Simulation summary

Nb4VS8 in P63/mmc
functional: GGA-PBEsol
intrinsic resistivity at 300 K: 78.0 μΩ-cm

intermetallic YPt₅Al₂ in I4/mmm
functional: PBEsol+SOC
intrinsic resistivity at 300 K: 13.0 μΩ-cm

Ho2NiSn6 in Cmmm
functional: r²SCAN
intrinsic resistivity at 300 K: 18.0 μΩ-cm

C15 LaPt₂ in Fd-3m
functional: r²SCAN
intrinsic resistivity at 300 K: 28.0 μΩ-cm

Nb₁₀Ge₇ (niobium germanide) in P-31m
functional: r²SCAN
intrinsic resistivity at 300 K: 86.0 μΩ-cm

Al1 Cu1 Ir1 Mg3 Y3 in P-6
functional: PBEsol+SOC
intrinsic resistivity at 300 K: 68.0 μΩ-cm

Ca₄Pd₅P₅ (calcium palladium phosphide) in Cmcm
functional: GGA-PBEsol
intrinsic resistivity at 300 K: 48.0 μΩ-cm

intermetallic Mg₂Pt in I4/mcm
functional: r²SCAN
intrinsic resistivity at 300 K: 11.0 μΩ-cm

Ta4N5 in I4/m
functional: PBEsol+SOC
intrinsic resistivity at 300 K: 37.0 μΩ-cm

SrHgSn in P63mc
functional: PBEsol+SOC
intrinsic resistivity at 300 K: 74.0 μΩ-cm

intermetallic SrPt₅ in P6/mmm
functional: PBEsol+SOC
intrinsic resistivity at 300 K: 23.0 μΩ-cm

Cu2As in P4/nmm
functional: r²SCAN
intrinsic resistivity at 300 K: 14.0 μΩ-cm

La3GdO in Pm-3m
functional: GGA-PBEsol
intrinsic resistivity at 300 K: 47.0 μΩ-cm

AgTi₃S₆ (silver titanium sulfide) in P-31c
functional: r²SCAN
intrinsic resistivity at 300 K: 100.0 μΩ-cm

Ca₃Ir₄Ge₄ (calcium iridium germanide) in I-43m
functional: r²SCAN
intrinsic resistivity at 300 K: 180.0 μΩ-cm
experiment: resistivity = 400 μΩ cm (polycrystal, 300 K, four-probe)

BaPtP (barium platinum phosphide) in P2₁3
functional: r²SCAN
intrinsic resistivity at 300 K: 140.0 μΩ-cm

Ta₂Te (tantalum telluride) in P4/nmm
functional: r²SCAN
intrinsic resistivity at 300 K: 230.0 μΩ-cm

intermetallic CaLaCu₄ in Immm
functional: r²SCAN
intrinsic resistivity at 300 K: 27.0 μΩ-cm

BaIr₂GaAs (barium iridium gallium arsenide) in I4mm
functional: r²SCAN
intrinsic resistivity at 300 K: 25.0 μΩ-cm

LaSbTe in P4/nmm
functional: PBEsol+SOC
intrinsic resistivity at 300 K: 36.0 μΩ-cm

YPdAl4Ge2 in R-3m
functional: r²SCAN
intrinsic resistivity at 300 K: 19.0 μΩ-cm

GdPt3 in Pm-3m
functional: GGA-PBEsol
intrinsic resistivity at 300 K: 14.0 μΩ-cm

Zr2NiSi in P21/m
functional: r²SCAN
intrinsic resistivity at 300 K: 59.0 μΩ-cm

C1 N2 Zr3 in P-3m1
functional: r²SCAN
intrinsic resistivity at 300 K: 16.0 μΩ-cm

Mg2ZrN2 in P-3m1
functional: r²SCAN
intrinsic resistivity at 300 K: 17.0 μΩ-cm

CoSbTe in Pmn21
functional: PBEsol+SOC
intrinsic resistivity at 300 K: 25.0 μΩ-cm

intermetallic Ta₅Mo₄Mn in P4/mmm
functional: PBEsol+SOC
intrinsic resistivity at 300 K: 5.4 μΩ-cm

N2 O1 Zr6 in Pnnm
functional: r²SCAN
intrinsic resistivity at 300 K: 140.0 μΩ-cm

rock salt TaC
functional: r²SCAN
intrinsic resistivity at 300 K: 19.0 μΩ-cm
experiment: resistivity = 30 μΩ cm (NaCl type)

intermetallic Sc₃Ni₂Ga in P4/mmm
functional: r²SCAN
intrinsic resistivity at 300 K: 23.0 μΩ-cm

intermetallic Mg₅Ga₂ in Ibam
functional: r²SCAN
intrinsic resistivity at 300 K: 17.0 μΩ-cm

intermetallic PrMg₃ in Fm-3m
functional: r²SCAN
intrinsic resistivity at 300 K: 20.0 μΩ-cm